[r²SCAN] GaAlInBP4 [Pm]: V/N = 19.1 Å3/atom
[HSE] Na2YBiTeSe3 [Pm]: average distance from Se to its 6 nearest neighbors = 3.010 angstrom, average distance from Te to its 6 nearest neighbors = 3.118 angstrom
[AM05] Rb2CsKAg4Te4 [C2/m]: hole eff. mass (directional harmonic avg.) = 0.120 m₀
[HSE] LuAl [Pm-3m], under uniaxial strain of +0.8% in the [001] direction (remark: without LO-TO splitting): highest Γ-point phonon frequency = 232 cm^-1
[GGA-PBEsol] L12 TiPd3 [Pm-3m], under uniaxial strain of -3% in the [111] direction: V/N = 14.3 Å3/atom; vs observed: unstrained TiPd3 (Pm-3m): volume = 13.94 Å³/atom (diffraction)
[r²SCAN] hcp Ga: V/N = 18.0 Å3/atom; vs observed: Ga (Cmcm): volume = 18.63 Å³/atom (220 K, diffraction)
[GGA-PBEsol] Y2AlInO6 [Cm], -1% biaxial strain in the (100) plane: V/N = 12.5 Å3/atom
[r²SCAN-L] V3Cr [Fm-3m]: average DOS within approximately ±0.2 eV of the Fermi level = 1.494 states/eV per atom, avg. Fermi velocity vF = 3.762 10⁵ m/s